Benchmark for C18H14N4 (P-1)

### Volume
| source | value | notes |
|---|---|---|
| r2SCAN+rVV10 | 9.5 Å³/atom | calculated |
| experiment | 9.94 Å³/atom | 100 K, diffraction |